Computed values

According to AM05, tetragonal CuLa2Ba [P4mm] has a volume per atom of 32 Å³ per atom.

According to rMS-RPBEl, tetragonal W3Si2 [P4/mbm] has a volume per atom of 14 Å³ per atom.

According to PBEsol+U, BeCuAuSiSe4 [I-4] has a volume per atom of 21 Å³ per atom.

At the LDA level, cubic AlIrTaLi [F-43m] shows a volume per atom of 14 Å³ per atom.

At the TM level, K2HSeI [P21/m] shows a volume per atom of 32 Å³ per atom.

According to HSE06, CaCdC4N4S4 [C2] has a volume per atom of 21 Å³ per atom.

At the LDA level, Y2TaNbO8 [C2] shows a volume per atom of 12 Å³ per atom.

According to r2SCAN+D3(BJ), rhombohedral Sc4S [R-3m] (under 2 GPa pressure) has a volume per atom of 22 Å³ per atom.

At the HSE06 level, orthorhombic CuPdRhZr [Pmmm] shows a volume per atom of 15 Å³ per atom.

At the GFN1-xTB (tight binding) level, GaAl5PAs5 [P3m1] (-2.4% biaxial strain in the (0001) plane) shows a volume per atom of 21 Å³ per atom.

At the PET-OMAD-S (machine-learned potential) level, orthorhombic ordered PtSe0.5S0.5 [Fmmm] (-2.25% [100] uniaxial strain) shows a volume per atom of 20 Å³ per atom.

According to LDA, orthorhombic AlGa3AsP3 [Pmm2] has a volume per atom of 20 Å³ per atom.

At the LDA level, RuW3O8 [Immm] shows a volume per atom of 11 Å³ per atom.

According to PET-OMat-S (machine-learned potential), Ni2CuGa [P4/mmm] has a volume per atom of 12 Å³ per atom.

According to SOGGA, cubic Re4TiSc [F-43m] has a volume per atom of 16 Å³ per atom.

According to r2SCAN, monoclinic AlB5P5As [Pm] (-1% [010] uniaxial strain) has a volume per atom of 13 Å³ per atom.

According to r2SCAN, hexagonal GaPdV [P-62m] has a volume per atom of 15 Å³ per atom.

According to r2SCAN+D3(BJ)-ATM, trigonal Al2ScF9 [P-3m1] has a volume per atom of 13 Å³ per atom.

At the WC level, cubic CdSe [F-43m] (+2% [110] uniaxial strain) shows a volume per atom of 28 Å³ per atom. Experiment gives unstrained CdSe (P63mc) a volume of 28.05 Å³/atom (diffraction).

At the MACE-MPA-0 (machine-learned potential) level, rhombohedral MgSrS2O8 [R-3] (under biaxial strain of +3% in the (0001) plane) shows a volume per atom of 13 Å³ per atom.

According to PET-MAD-S 1.6 (machine-learned potential), monoclinic AuTe2S [Cm] has a volume per atom of 27 Å³ per atom.

At the r2SCAN+D3(BJ)-ATM level, Ca2MgAl3 [R-3m] shows a volume per atom of 22 Å³ per atom.

At the r2SCAN level, anti-Ruddlesden-Popper Sr4Sb2O [I4/mmm] shows a volume per atom of 31 Å³ per atom.

At the LAK level, cubic InNiPdCd [F-43m] shows a volume per atom of 17 Å³ per atom.

At the r2SCAN level, trigonal ordered Hf0.5Zr1.5In [P-3m1] shows a volume per atom of 22 Å³ per atom.

According to r2SCAN, orthorhombic MoW2TiSi8 [Pmmm] has a volume per atom of 14 Å³ per atom.

At the LDA level, monoclinic AuAsO4 [C2/c] shows a volume per atom of 15 Å³ per atom.

According to PBEsol+U, trigonal Cu2InScO4 [P-3m1] (superlattice with a 1 + 1 repeat) has a volume per atom of 13 Å³ per atom.

According to r2SCAN, rhombohedral Ga2O3 [R-3] has a volume per atom of 10 Å³ per atom. Experimentally, Ga2O3 (C2/m) has a volume of 10.44 Å³/atom (273 K, diffraction).

At the r2SCAN level, orthorhombic CuRuMo2 [Cmmm] shows a volume per atom of 14 Å³ per atom.

At the PET-MAD-S 1.6 (machine-learned potential) level, CsCl-type SrTe [Pm-3m] shows a volume per atom of 34 Å³ per atom.

According to Stillinger-Weber (force field), rhombohedral ordered Cd0.25Hg0.75Te [R3m] has a volume per atom of 34 Å³ per atom.